Calculated properties

HoAuIn in P-62m by GGA-PBEsol → volume 21.8 Å³ per atom [expt.: volume = 22.02 Å³/atom (diffraction)]
Pt4Cu3Si in I4/mmm, (001) surface by RPA, on RPBE's structures → adsorption energy of CO in the RPA -0.90 eV
Hf<sub>6</sub>N<sub>5</sub>H in C2/m, spin-restricted by r²SCAN → density 13.67 g/cm³, cohesive energy 6.98 eV/atom, states at Fermi level 0.331 per eV per atom
α-Bi2O3 in P21/c, (010) surface by r²SCAN+rVV10 → semilocal electron affinity 2.56 eV, semilocal ionisation energy 5.20 eV
Cs<sub>12</sub>Pb<sub>11</sub>MgBr<sub>24</sub>Cl<sub>12</sub> in C2/m by HSEsol → calculated band gap 3.76 eV
CaYIn(11-24) in P6<sub>3</sub>/mmc by r²SCAN → surface energy 0.93 J/m²
Ga8BiAs7 in F-43m by r²SCAN → density 5.63 g/cm³, energy above competing phases 37 meV/atom, cohesive energy 3.18 eV/atom
ZnInAlO<sub>4</sub> in R3m by HSE → calculated band gap 3.65 eV
CoAlSi(001) in P2<sub>1</sub>/m, spin-restricted by r²SCAN → work function 3.90 eV
La<sub>4</sub>Mg<sub>3</sub>Al in R-3m by r²SCAN → density 4.48 g/cm³, energy above competing phases 17 meV/atom, cohesive energy 3.25 eV/atom, states at Fermi level 1.09 per eV per atom
KSn<sub>3</sub>Te<sub>4</sub>(010) in Cmmm by GGA-PBEsol → surface energy 0.18 J/m²
La<sub>4</sub>Al<sub>6</sub>O<sub>15</sub>(11-2) in C2/c by r²SCAN → surface energy 1.35 J/m²